Q: What does PBEsol give for Bi2 Hf1 O6 Pb1 (R3)?
A: The energy at which optical absorption first reaches 10 per micrometre is 2.676 eV, the power reflection coefficient at 589 nm is 24.57 %, the index of refraction at 589 nm is 2.966, the optical constant k at λ = 589 nm is 0.000, the index of refraction at 193 nm is 1.992 and the optical constant k at λ = 193 nm is 1.841.

Q: What does MACE-MPA-0 (machine-learned potential) give for Bi1 Cs1 Na1 Tl1 (R3m)?
A: The G_Hill is 4.95 GPa, the Young's modulus E in the Hill approximation is 12.85 GPa, the c11 is 23.04 GPa, the c12 is 10.39 GPa, the c13 is 4.86 GPa and the c33 is 13.80 GPa.

Task: estimate the rev-vdW-DF2 result for B1 Te1 (Fmm2).
Answer: cell volume per atom 21.1 Å^3/atom

Q: What does rev-vdW-DF2 give for YPd2Tl3 (P6/mmm)?
A: The theoretical energy band gap is 0.00 eV.

Q: What does PBEsol+DMFT give for Pt1 S6 Ti1 V1 (Cm) (on the lattice of TiVPtSe6)?
A: The largest lasting magnetic moment of any d shell in the paramagnetic regime is 1.063 Bohr magnetons, the highest instantaneous on-site magnetic moment of the d electrons is 1.951 Bohr magnetons and the ratio of the quasiparticle effective mass to the band mass is 1.961.

Experimentally, Ba0.5Sr0.5TiO3 (alloy, Pm-3m) has an optical gap of 3.2 eV (film, spin-coated at 8000 rpm on Si(100), annealed 850 C, reflectance Tauc plot).
Task: estimate the HSE06 result for Ba1 O6 Sr1 Ti2 (P4mm).
Answer: theoretical energy band gap 3.32 eV

Q: What does PBEsol give for Ba1 Bi2 O4 (Cmcm)?
A: The effective mass of electrons is 0.60 m₀.

Task: estimate the TASK result for ordered MgS0.2Se0.8 (Immm).
Answer: orientationally averaged effective hole mass (harmonic average) 0.632 m₀

When In2 S3 (β, I41/amd) is measured, the density is 4.63 g/cm³ (300 K).
Q: What does HSE06 give for In2 S3 (Cm)?
A: The density is 3.621 g/cc, the mean nearest-neighbour distance is 2.426 Å, the a-axis length is 17.00 Å, the cell length b is 3.975 Å, the unit cell dimension c is 9.738 Å and the β angle of the conventional unit cell is 114.7 deg.

Q: What does MEAM (force field) give for Cr3 Fe5 (Cmmm) (-1% biaxial strain in the (001) plane)?
A: The ΔE vs. the undeformed cell is 0.985 meV atom⁻¹ and the average in-plane stress (tensile positive) is -1.399 GPa.

Q: What does BEEF-vdW give for Cd3 O8 Si2 Sn1 (C2/m)?
A: The energy at which optical absorption first reaches 10 per micrometre is 2.119 eV, the power reflection coefficient at 589 nm is 22.84 %, the index of refraction at 589 nm is 2.761, the optical constant k at λ = 589 nm is 0.409, the index of refraction at 193 nm is 1.914 and the optical constant k at λ = 193 nm is 0.740.

Q: What does PET-MAD-S 1.6 (machine-learned potential) give for Ge3 Se1 Sn2 Te4 (Imm2)?
A: The cell volume per atom is 29.0 Å^3/atom.

Q: What does r2SCAN+D3(BJ) give for face-centered cubic Ar (+1.6% biaxial strain in the (111) plane, other dimensions held) (remark: doubtful)?
A: The orientationally averaged effective hole mass (harmonic average) is 2.967 m₀.

Q: What does WC give for tetragonal TaRu?
A: The power reflection coefficient at 589 nm is 52.59 %, the index of refraction at 589 nm is 4.330, the optical constant k at λ = 589 nm is 2.849, the index of refraction at 193 nm is 1.227 and the optical constant k at λ = 193 nm is 3.146.

Q: What does HSE06+D3(BJ) give for AuGaSTe (P3m1) (on the lattice of InGaSTe)?
A: The theoretical energy band gap is 0.00 eV.

As measured, Se1 Zn1 (F-43m) has a volume of 22.55 Å³/atom (diffraction).
Q: What does r²SCAN give for Se1 Zn1?
A: The cell volume per atom is 22.7 Å^3/atom.

Task: estimate the HSE06 result for As1 B2 Ga4 N4 P1 (Cm) (remark: doubtful).
Answer: orientationally averaged effective hole mass (harmonic average) 0.328 m₀

Task: estimate the PBEsol result for Cu2 S2 Se1 Si1 (Imm2).
Answer: a-axis length 3.740 Å, cell length b 10.98 Å, unit cell dimension c 5.313 Å, density 4.539 g/cc and mean nearest-neighbour distance 2.204 Å

Task: estimate the TASK result for Cd2 Fe3 Ga1 (P4/mmm).
Answer: density of states N(E) averaged over approximately E_F ± 0.2 eV 0.419 states/eV per atom, spin polarisation of the electronic states near the Fermi level -45.86 % and largest on-site spin moment 3.062 Bohr magnetons

Task: estimate the PBEsol result for Al4 Nb1 Zr1 (F-43m).
Answer: power reflection coefficient at 589 nm 51.03 %, index of refraction at 589 nm 3.843, optical constant k at λ = 589 nm 2.817, index of refraction at 193 nm 1.293 and optical constant k at λ = 193 nm 2.739

Q: What does PBEsol give for Ag2 Cs1 P1 S4 (I-42m)?
A: The lowest Γ-point phonon frequency excluding acoustic modes (imaginary reported as negative) is 27.87 cm^-1, the mean electronic dielectric constant ε_∞ is 6.328 and the static refractive index n(0) averaged over directions is 2.515.

Task: estimate the r²SCAN result for O1 Zr3 (P6322) (-1% biaxial strain in the (0001) plane).
Answer: density of states N(E) averaged over approximately E_F ± 0.2 eV 0.633 states/eV per atom, ΔE vs. the undeformed cell 3.010 meV atom⁻¹ and average in-plane stress (tensile positive) -2.667 GPa

Q: What does SCAN give for LiNbIrAl (P4/nmm)?
A: The theoretical energy band gap is 0.00 eV.

Q: What does TASK give for Lu2 O3 (Cmcm)?
A: The median of the optical transition energies is 10.90 eV.